Calculated properties

compound  symmetry  system  theory  remark  result  experimental value
B-tantalum pentoxide  -  (001) slab, 5.4 Å slab  HSE06@PBE  -  EA 4.2 eV  Ta2O5 (phase not stated): electron affinity 3.3 eV
C15 HfW$_{2}$  Fd$\bar{3}$m  neutral Hf vacancy (VHf), W-rich limit, 24-atom supercell  PET-OMat-S (machine-learned potential)  -  E$_{f}$ 4.9 eV  -
NbMoS$_{4}$  Cm  ultrathin sheet, 1 ML  r2SCAN  -  work function 6.2 eV  -
CsHgSbSe$_{2}$S  Cmc2$_{1}$  -  PET-OMat-S (machine-learned potential)  -  V/N 33 Å3/atom  -
Hf$_{2}$TiC$_{3}$  Immm  (001) slab, 14.3 Å slab  PBE  -  work function 3.0 eV  -
ordered Hf$_{0.75}$Zr$_{0.25}$S$_{2}$  P2/m  ultrathin sheet, 1 ML  HSE06@PBE  -  calculated band gap E$_{g}$ 2.1 eV  -
PtPdSi$_{2}$  Pmn2$_{1}$  -  PBEsol  -  V/N 15 Å3/atom  -
A15 niobium-germanium  -  neutral Ge vacancy (VGe), Ge-rich limit, 32-atom supercell  SevenNet-0 (machine-learned potential)  -  E$_{f}$ 3.5 eV  -
MoCrC$_{2}$  P$\bar{3}$m1  (10$\bar{1}$0) slab, 4.9 Å slab  PBEsol  doubtful  electronic DOS in a window of about ±0.2 eV centered on the Fermi energy 0.872 states/eV per atom  -
ordered Ta$_{0.5}$Nb$_{0.5}$N  P$\bar{6}$m2  (11$\bar{2}$0) slab, 8.9 Å slab  LDA  -  work function 4.1 eV  -
Tl2SnCl6  Fm-3m  -  LDA  -  calculated band gap E$_{g}$ 2.1 eV  -
HfTiZr2O8  I-42m  neutral Hf-on-Zr antisite, 48-atom cell  PBEsol  -  calculated largest gap near E$_{F}$ 3.462 eV; calculated HOMO-LUMO energy gap ΔE$_{HL}$ 3.462 eV  -
Pb$_{3}$S$_{2}$Se  Immm  (010) slab, 9.0 Å slab  LDA  -  ionization potential 4.6 eV  -
titanium monoxide (TiO)  Pm$\bar{3}$m  -  PBE  -  electronic DOS in a window of about ±0.4 eV centered on the Fermi energy 0.695 states/eV per atom  -
CrB-type VB  Cmcm  -  PBE  -  V/N 9 Å3/atom  volume 9.43 Å³/atom (diffraction)
IrO2  P42/mnm  (001) surface, 8.0 Å film  PBEsol  -  work function 5.1 eV  -
omega-zirconium  P6/mmm  -  PBEsol  -  V/N 22 Å3/atom  Zr (Im-3m): volume 23.72 Å³/atom (diffraction)
AgPAsI  Pmm2  -  PBEsol  -  electronic DOS in a window of about ±0.2 eV centered on the Fermi energy 0.370 states/eV per atom; mean Fermi velocity ⟨v$_{F}$⟩ 7.023 10⁵ m/s  -
Zn$_{3}$STe$_{2}$  I$\bar{4}$m2  (100) slab, 4.2 Å slab  LDA  -  ionization potential 5.3 eV  -
Zr$_{2}$CN  R$\bar{3}$m  B at the C position (BC), 1 of 8 replaced  r2SCAN  -  ΔE$_{sub}$ 1.1 eV  -
In2Ga4Al6As3P9  P1  -  GFN1-xTB (tight binding)  -  K$_{0}$ 69 GPa  -
CuCrS2  R3m  neutral S interstitial, 28-atom cell  WC  -  net spin magnetic moment per cell 21 μ_B; maximum local spin moment 2.866 μ_B  -
AuAl  -  film with its surfaces parallel to the (001) planes, thickness ≈ 12 Å  PBEsol  -  a 3.526 Å; unit-cell edge length b 6.182 Å; average nearest-neighbor distance 2.571 Å; thickness t measured between outermost atomic centres 10.90 Å  -
beryllium bromide (BeBr$_{2}$)  C2/c  B at the Be position (BBe), 1 of 10 replaced  PBE+D3(BJ)  -  net spin magnetic moment per cell 0.999 μ_B  -
ordered NiPS$_{1.5}$Te$_{1.5}$  Cm  -  LDA  without LO-TO splitting  highest optical phonon frequency at Γ 514 cm-1  -
ordered Sn$_{1.5}$Ge$_{0.5}$SiN$_{4}$  Imm2  -  PBEsol0  -  calculated largest gap near E$_{F}$ 2.876 eV; calculated HOMO-LUMO energy gap ΔE$_{HL}$ 2.876 eV  -
Tl$_{2}$Ti$_{2}$AsPSe$_{10}$  Cm  -  PBE0  -  calculated band gap E$_{g}$ 2.3 eV  -
Sn5S4Se6  P-3m1  P substituting for S (site 2 of 2), 8.33% P  LDA  -  calculated HOMO-LUMO energy gap ΔE$_{HL}$ 0.000 eV  -
NbVC  P3m1  (11$\bar{2}$0) slab, 6.0 Å slab  PBEsol  -  average nearest-neighbor distance 2.004 Å; z$_{max}$ − z$_{min}$ of the slab's atomic positions 4.458 Å; shortest interatomic distance d$_{min}$ 1.918 Å  -
SnGeO4  Cmmm  Sb substituting for Ge, 1 in 4  PBEsol+D3(BJ)-ATM  -  ΔE$_{sub}$ 1.5 eV  -
beta-tin  I4$_{1}$/amd  (100) slab, 8.9 Å slab  PET-OMat-S (machine-learned potential)  -  specific surface energy 0.4 J m⁻²  Sn (I41/amd): mean surface energy 0.68 J/m² (at the melting point)
ordered Ge$_{2.5}$Si$_{0.5}$N$_{4}$  R$\bar{3}$m  neutral N vacancy (VN) (next to 4 Ge), 28-atom supercell, elemental reference states  LDA  doubtful: it includes the strain energy of another functional's geometry  E$_{f}$ 3.4 eV  -